First-principles data

[GGA-PBEsol] hafnium germanate (HfGeO₄) (I-4m2, #119), (100) surface plane, 3.8-Å-thick slab: electron affinity = 4.59 eV
[GGA-PBE] gallium(III) arsenide (GaAs), thin film exposing the (10-10) face, around 10 Å in thickness: electron affinity = 3.76 eV
[GGA-PBE] lead(II) sulfide (PbS), atomically thin sheet: electron affinity = 2.84 eV
[HSE06@PBE] In2AlSb3 (P3m1), (11-20) surface, 4.5 Å film: electron affinity = 3.55 eV
[GGA-PBE] ferroelectric LN (R3c, #161), (11-20) surface plane, 5.2-Å-thick slab: electron affinity = 2.76 eV [expt.: LiNbO3 (R3c): electron affinity = 1.5 eV]
[rev-vdW-DF2] Hf₄S₅Se₃ (Cm, #8), atomically thin sheet, 1 monolayer: electron affinity = 5.26 eV
[LDA] Y₃In₂N₅ (R-3m, #166), (11-20) surface plane, 3.4-Å-thick slab: electron affinity = 3.43 eV
[HSE06+D3(BJ)-ATM] Zn2SSe (P3m1), (11-20) surface, 5.9 Å film: electron affinity = 3.24 eV
[RPBE] wurtzite indium(III) arsenide, (10-10) surface plane, 14.9-Å-thick slab: electron affinity = 4.07 eV [expt.: InAs (F-43m): electron affinity = 4.9 eV]
[GGA-PBEsol] Mg₄ZnO₅ (C2/m, #12), (100) surface plane, 12.9-Å-thick slab: electron affinity = 4.06 eV
[GGA-PBEsol] TiGe₂O₆ (C2, #5), (001) surface plane, 17.3-Å-thick slab: electron affinity = 4.70 eV
[GGA-PBEsol] Te₈Se (C2, #5), (100) surface plane, 7.4-Å-thick slab: electron affinity = 4.09 eV
[PBE+D3(BJ)] CrMn₂O₆ (Cmce, #64), atomically thin sheet, 1 monolayer: electron affinity = 7.18 eV
[GGA-PBE] β-Ga2O3 (C2/m), (100) surface, 11.9 Å film: electron affinity = 4.91 eV [expt.: electron affinity = 4 eV (single crystal, (100) face, photoemission spectroscopy)]
[GGA-PBEsol] RbSrCO₃F, thin film exposing the (11-20) face, ~8 Å thick, outermost O replaced by S: electron affinity = 2.12 eV
[HSE] WSTe (R3m, #160), atomically thin sheet, layer count 2 (remark: doubtful): electron affinity = 5.49 eV